{"formula": "argutite (GeO2)", "case": "+2.4% uniaxial strain along [110]", "experimental value": "unstrained GeO2 (P42/mnm): volume = 9.21 Å³/atom (diffraction)", "xc": "PET-OMAD-S+D3(BJ) (machine-learned potential)", "mean atomic volume [Å^3/atom]": 9.5}
{"formula": "Rb2PtS2", "sg": "Immm", "xc": "HSE06 hybrid DFT", "computed minimum direct band gap [eV]": 3.026}
{"formula": "NiPt2Pd", "sg": "P4/mmm", "xc": "r2SCAN meta-GGA", "volumetric mass density [g/cm^3]": 16.32, "average nearest-neighbour interatomic distance [angstrom]": 2.631, "unit-cell parameter a [angstrom]": 2.738, "cell parameter along the c axis [angstrom]": 7.540, "avg. NN distance at the Ni site (12 neighbors) [angstrom]": 2.643}
{"formula": "VPd2Cu", "sg": "P4/mmm", "xc": "r2SCAN meta-GGA", "ab-plane ρ × λ [10⁻¹⁶ Ω m²]": 6.979, "c-axis resistivity–mean free path product [10⁻¹⁶ Ω m²]": 10.84}
{"formula": "Nb4ZnGeC2", "sg": "P-6m2", "xc": "rSCAN", "density of states within about 0.2 eV of the Fermi energy [states/eV per atom]": 0.404}
{"formula": "Mg2Al2S3Te2", "sg": "P-3m1", "case": "-2.4% biaxial strain in the (0001) plane, other dimensions held", "xc": "r2SCAN meta-GGA", "computed VBM–CBM gap [eV]": 2.40}
{"formula": "Ca4MgSe5", "sg": "R-3m", "xc": "HSE06 hybrid DFT", "computed minimum direct band gap [eV]": 3.776, "hole eff. mass (directional harmonic avg.) [mₑ]": 0.450}
{"formula": "Mg2PtZn", "sg": "P63/mmc", "xc": "r2SCAN meta-GGA", "volumetric mass density [g/cm^3]": 7.276, "average nearest-neighbour interatomic distance [angstrom]": 2.663, "unit-cell parameter a [angstrom]": 4.418, "cell parameter along the c axis [angstrom]": 8.348, "avg. NN distance at the Zn site (3 neighbors) [angstrom]": 2.550}
{"formula": "Cu2Al", "sg": "Cmcm", "xc": "EAM (force field)", "mean atomic volume [Å^3/atom]": 13.6}
{"formula": "CaMn2As2", "sg": "P-3m1", "case": "+2% biaxial strain in the (0001) plane", "xc": "r2SCAN meta-GGA", "remark": "not the ground state", "magnetization M [μ_B/atom]": 1.98}
{"formula": "YHfAg4", "sg": "Cmmm", "xc": "HSE06 hybrid DFT", "remark": "doubtful: it includes the strain energy of another functional's geometry", "heat of formation [eV atom⁻¹]": -0.14}
{"formula": "ScAg3As2O8", "sg": "C2/m", "xc": "B3PW91", "computed VBM–CBM gap [eV]": 2.90}